{"compound": "tetragonal Co3Ru3MoTa", "space_group": "P4mm", "method": "DFT-PBEsol", "average volume per atom [Å³/atom]": 12.8}
{"compound": "hexagonal InMg5", "space_group": "P-62m", "method": "revTPSS", "average volume per atom [Å³/atom]": 22.4}
{"compound": "hexagonal SnNi6Hf", "space_group": "P-6m2", "method": "r²SCAN+rVV10", "average volume per atom [Å³/atom]": 12.4}
{"compound": "cubic FeBaO3", "space_group": "Pm-3m", "method": "SCAN+rVV10", "average volume per atom [Å³/atom]": 12.1, "experiment": "FeBaO3 (R3m): volume = 13.08 Å³/atom (293 K, diffraction)"}
{"compound": "PbCaO2", "space_group": "Pnma", "system": "at 8 GPa", "method": "DFT-r2SCAN", "average volume per atom [Å³/atom]": 15.5}
{"compound": "cubic AlCuNiTa", "space_group": "F-43m", "method": "DFT-PBEsol", "average volume per atom [Å³/atom]": 13.3}
{"compound": "VW", "space_group": "Pm-3m", "method": "DFT (LDA)", "average volume per atom [Å³/atom]": 13.9}
{"compound": "orthorhombic In3PAs2", "space_group": "Cmc2_1", "method": "DFT-PBEsol", "average volume per atom [Å³/atom]": 27.2}
{"compound": "orthorhombic Al2NiIr2Zr3Mg", "space_group": "Amm2", "method": "BEEF-vdW", "average volume per atom [Å³/atom]": 17.5}
{"compound": "tetragonal CdAg2Se4", "space_group": "I4_1/a", "method": "DFT-r2SCAN", "remark": "doubtful: the cell's symmetry or starting geometry may have kept it from a lower structure", "average volume per atom [Å³/atom]": 23.1}
{"compound": "Zr4CN3", "space_group": "Pm-3m", "method": "TM", "average volume per atom [Å³/atom]": 12.2}
{"compound": "orthorhombic ordered YP0.25Sb0.75", "space_group": "Cmmm", "method": "DFT-r2SCAN", "average volume per atom [Å³/atom]": 28.1}
{"compound": "rhombohedral CuSn", "space_group": "R-3m", "method": "DFT-PBEsol", "average volume per atom [Å³/atom]": 18.2, "experiment": "CuSn (P63/mmc): volume = 19.33 Å³/atom (diffraction)"}
{"compound": "monoclinic ordered La3As1.5P0.5", "space_group": "Cm", "system": "+1.5% uniaxial strain along [100]", "method": "r²SCAN+SOC", "average volume per atom [Å³/atom]": 33.9}
{"compound": "tetragonal Zn2Au2La", "space_group": "I4/mmm", "system": "+1% uniaxial strain along [001]", "method": "HISS+SOC", "average volume per atom [Å³/atom]": 21.0}
{"compound": "wurtzite BeS", "space_group": "P63mc", "system": "-0.75% biaxial strain in the (11-20) plane", "method": "DFT (LDA)", "average volume per atom [Å³/atom]": 13.7}
{"compound": "orthorhombic ZnBa2O3", "space_group": "Immm", "method": "DFT (LDA)", "average volume per atom [Å³/atom]": 16.6, "experiment": "ZnBa2O3 (C2/c): volume = 17.36 Å³/atom (diffraction)"}
{"compound": "orthorhombic Zn3BeSeTeS2", "space_group": "Pmm2", "method": "DFT (LDA)", "average volume per atom [Å³/atom]": 19.8}
{"compound": "orthorhombic ordered Sc0.5In0.25Al0.25N", "space_group": "Cmmm", "method": "DFT-r2SCAN", "average volume per atom [Å³/atom]": 11.0}
{"compound": "antiperovskite Li3SH", "method": "DFT (LDA)", "average volume per atom [Å³/atom]": 10.5}
{"compound": "tetragonal Mg3BN3", "space_group": "P4/mmm", "system": "at 16 GPa", "method": "DFT-HSE06", "average volume per atom [Å³/atom]": 9.6, "experiment": "Mg3BN3 (P63/mmc) at ambient pressure: volume = 12.46 Å³/atom (diffraction)"}
{"compound": "tetragonal MgAg2SiO4", "space_group": "I-42m", "method": "DFT-PBEsol", "average volume per atom [Å³/atom]": 12.8}
{"compound": "tetragonal Rh4CaP3", "space_group": "P4/mmm", "method": "DFT-PBEsol", "average volume per atom [Å³/atom]": 14.7}
{"compound": "orthorhombic PtIrNiCr", "space_group": "Pmmm", "method": "DFT-HSE06", "remark": "doubtful", "average volume per atom [Å³/atom]": 13.7}